Computed values

| Compound | Space group | System | Functional | Remark | Result | measured |
|---|---|---|---|---|---|---|
| chalcopyrite AgGaS2 | I-42d, no. 122 | - | DFT-HSE06 | doubtful: two programs disagree under PBEsol | calculated Eg 2.27 eV | band gap 2.73 eV (direct) |
| LaY2O4 | Cmcm, no. 63 | under biaxial strain of -0.75% in the (001) plane | DFT-r2SCAN | - | unit cell dimension a 3.332 Å; unit-cell edge length b 11.13 Å; unit-cell edge length c 11.09 Å; theoretical density 6.149 g cm⁻³; mean nearest-neighbour distance 2.296 Å; minimum first-shell coordination distance d_min of O 2.230 Å | - |
| RuCo | Pmma, no. 51 | - | DFT-PBEsol | - | net magnetization 0.29 μ_B/atom | - |
| PtAu4Cu3 | Pmmm, no. 47 | - | DFT-HSE06 | - | cell volume per atom 15.3 Å³/atom | - |
| Sn2Sb2Te3S2 | Cm | -4.5% biaxial strain in the (100) plane | PET-MAD-S 1.6 (machine-learned potential) | - | cell volume per atom 29.7 Å³/atom | - |
| Y3Pd2Hg4 | C2/m, no. 12 | - | PET-OMAD-S (machine-learned potential) | - | cell volume per atom 21.6 Å³/atom | - |
| Ag8In3Sn | R3m | +2% uniaxial strain along [0001] | TASK | - | DOS near EF (about ±0.4 eV) 0.318 states/eV per atom | - |
| Ti3S2SeTe3 | R3 | on the lattice of Hf3S2SeTe3 | HSEsol | - | strong optical absorption onset E_onset at 10 μm⁻¹ 0.449 eV; reflectance at 589 nm 42.07 %; index of refraction n for 589 nm light 2.566; extinction coefficient at 589 nm 2.237; index of refraction n for 193 nm light 1.342; extinction coefficient at 193 nm 1.145 | - |
| RaCaScPO6 | F-43m, no. 216 | - | DFT-PBEsol | - | εs 71.8 | - |
| Mn3Ge | Pm-3m, no. 221 | ferromagnetic alignment | r²SCAN+SOC | - | DOS near EF (about ±0.2 eV) 0.878 states/eV per atom; largest local magnetic moment (spin contribution) 2.400 Bohr magnetons; largest orbital moment magnitude on any atom 0.010 Bohr magnetons | Mn3Ge (P63/mmc): ordered moment 2.5 μB (for Mn, roughly, at 100 K, by neutron diffraction, on a powder) |
| Nb2CS2 | R-3m, no. 166 | - | r²SCAN+D3(BJ) | - | unit cell dimension a 3.277 Å; unit-cell edge length c 25.45 Å; theoretical density 5.514 g cm⁻³; mean nearest-neighbour distance 2.335 Å | a = 3.274, c = 25.465 Å (diffraction) |
| Co2NiAl | P4/mmm, no. 123 | - | rev-vdW-DF2 | - | net magnetization 0.68 μ_B/atom | - |
| SnPb2S3 | P-3m1 | - | DFT (LDA) | - | polycrystalline shear modulus in the Voigt-Reuss-Hill approximation 37.57 GPa; E_VRH 94.39 GPa; elastic constant C11 112.2 GPa; elastic constant C12 32.18 GPa; elastic constant C13 49.21 GPa; elastic constant C33 95.02 GPa | - |
| Ni5Au | P4/mmm | - | PET-OMat-S (machine-learned potential) | - | enthalpy of formation 0.08 eV per atom | - |
| tetragonal perovskite SrSnO3 | - | under biaxial strain of +1.5% in the (001) plane | rigid-ion Morse (force field) | - | cell volume per atom 13.7 Å³/atom | unstrained SrSnO3 (Pnma): volume 13.13 Å³/atom (diffraction) |
| Mg2HgZnTe4 | R3m, no. 160 | - | DFT-r2SCAN | - | cell volume per atom 32.8 Å³/atom | - |